Calculated properties

Si3Te5S in P21/c | r2SCAN meta-GGA | bulk elastic modulus: 16 GPa
LuMgNi2 in Fm-3m | r2SCAN meta-GGA | theoretical band gap: 0.00 eV
AgCuZn2Au2Si2Te8 in P-4 | r2SCAN meta-GGA | shear modulus μ: 22 GPa | E: 57 GPa
hexagonal dinickel silicide | r2SCAN meta-GGA | D_calc: 7.56 g/cm³ | E_hull (compound itself excluded from the hull): 50 meV per atom | E_coh per atom: 5.14 eV atom⁻¹ | total DOS at the Fermi energy: 0.56 per eV per atom [measured: density = 7.88 g/cm³ (θ, hexagonal, X-ray)]
Be4As2Te in I-4m2 | r2SCAN meta-GGA | net spin moment: 0.00 μB per atom
Li2MgGe2Te4 in R-3m | r²SCAN+rVV10 | volume per atom: 25.2 Å^3/atom
Pb2AsS in R-3m | G0W0@r²SCAN | hot-electron lifetime at 2 eV (G0W0): 16.1 fs | hot-electron inelastic mean free path at 2 eV calculated with G0W0: 10.8 nm | hot-electron inelastic mean free path at 5 eV calculated with G0W0: 1.9 nm | G0W0 quasiparticle lifetime of holes 2 eV below the Fermi level: 3.2 fs | inelastic scattering length of holes at 2 eV in the G0W0 approximation: 2.0 nm
Sc2ZnB6 in P6/mmm | r2SCAN meta-GGA | D_calc: 4.19 g/cm³ | E_hull (compound itself excluded from the hull): 93 meV per atom | E_coh per atom: 5.70 eV atom⁻¹ | total DOS at the Fermi energy: 0.18 per eV per atom
PbSn2O6 in P42/mnm | r2SCAN meta-GGA | volume per atom: 12.7 Å^3/atom
Zr3GeO8 in I-42m | HSE06 hybrid DFT | volume per atom: 10.9 Å^3/atom [measured: volume = 10.91 Å³/atom (diffraction)]
Heusler Co2HfSn | r2SCAN meta-GGA | bulk elastic modulus: 171 GPa
Ba3CaMg5Bi6 in P31m, wavelength: 980, thickness: 1000, diameter: 20, bias: 1, gap: HSE06, bands: hse06 | AMSET (on HSE06's bands) | electron mobility in the photodiode: 1335.8 cm²/(V s) | hole drift mobility in the photodiode: 81.4 cm²/(V s)
KY2CCl2 in P63/mmc | r2SCAN meta-GGA | volume per atom: 21.8 Å^3/atom
Ni2GaAl2 in P-3m1 | r2SCAN meta-GGA | shear modulus μ: 94 GPa | E: 232 GPa
beta-selenium dioxide (100) surface | r²SCAN+rVV10 | γ_surf: 0.43 J/m^2
W2SeS3 in P63/mmc | r²SCAN+D4 | BTE-calculated LTC along the a axis at 300 K using r2SCAN: 75.56 W/(m·K) | κ_lat,b (300 K, BTE, r2SCAN): 75.56 W/(m·K) | c-axis lattice thermal conductivity at 300 K from the Boltzmann transport equation with r2SCAN: 2.45 W/(m·K) | four-phonon contribution to the total scattering rate of heat-carrying phonons at 300 K (BTE, r2SCAN): 2.0 % | κ-weighted median phonon MFP (r2SCAN, BTE, 300 K): 225.5 nm | isotopically pure average lattice thermal conductivity at 300 K (r2SCAN, BTE): 54.52 W/(m·K)
Ge13O in Pmma, temperature: 300 | Boltzmann equation in PET-MAD, on a structure that the potential relaxed and DFT didn't | isotropic average of the lattice thermal conductivity κl at 300 K from MLP-based BTE calculations: 21.54 W/(m·K) | lattice contribution to the thermal conductivity at 300 K, maximum over all directions (Boltzmann transport, machine-learnt potential): 28.46 W/(m·K) | lattice thermal conductivity along the least conductive direction at 300 K (BTE, machine-learned potential): 16.54 W/(m·K) | κph anisotropy ratio (max/min, 300 K, MLFF + BTE): 1.72 | average isotopically pure lattice thermal conductivity at 300 K (BTE, machine-learning potential): 23.53 W/(m·K) | MLIP-predicted mean relative line width of the phonon modes at 300 K from the Peierls-Boltzmann equation: 0.60 %
YRu2Sb in Fm-3m, temperature: 300 | Boltzmann equation in PET-MAD, on a structure that the potential relaxed and DFT didn't (remark: without scattering by electrons) | isotropic average of the lattice thermal conductivity κl at 300 K from MLP-based BTE calculations: 12.36 W/(m·K) | lattice contribution to the thermal conductivity at 300 K, maximum over all directions (Boltzmann transport, machine-learnt potential): 12.36 W/(m·K) | lattice thermal conductivity along the least conductive direction at 300 K (BTE, machine-learned potential): 12.36 W/(m·K) | κph anisotropy ratio (max/min, 300 K, MLFF + BTE): 1.00 | average isotopically pure lattice thermal conductivity at 300 K (BTE, machine-learning potential): 13.83 W/(m·K) | κL along a at 300 K (MLIP, BTE): 12.36 W/(m·K)
wurtz-stannite Cu2CdSiS4 | Boltzmann equation in r²SCAN | relative coherence contribution to the lattice thermal conductivity at 300 K (BTE, r2SCAN): 3.47 % | ratio of largest to smallest principal lattice thermal conductivity at 300 K from the phonon Boltzmann equation at the r²SCAN level: 1.32 | lowest directional κL at 300 K (r2SCAN, phonon BTE): 3.22 W/(m·K) | average relative linewidth ⟨Γ/ω⟩ at 300 K from the r2SCAN phonon Boltzmann equation: 2.98 % | κl,avg at T = 300 K (r²SCAN): 3.9 W/(m·K)
GeTe2 in Pna21, no spin | r²SCAN+rVV10 | D_calc: 5.43 g/cm³ | E_coh per atom: 3.02 eV atom⁻¹
WSiO5 in P4/n | r2SCAN meta-GGA | net spin moment: 0.00 μB per atom
YBeC5 (100) surface in Amm2 | r2SCAN meta-GGA | γ_surf: 1.26 J/m^2
Au3Ge2Si3P6 in I-43m, temperature: 900, bands: hse06, carriers: holes, doping: 19 | r²SCAN's bands fitted to HSE06's (with spin-orbit coupling) | HSE06+SOC band gap of the bands used: 0.69 eV
LuI3 (lutetium iodide) in R-3c | HSE06 hybrid DFT | theoretical minimum direct band gap: 3.80 eV [measured: LuI3 (R-3): band gap = 4.2 eV]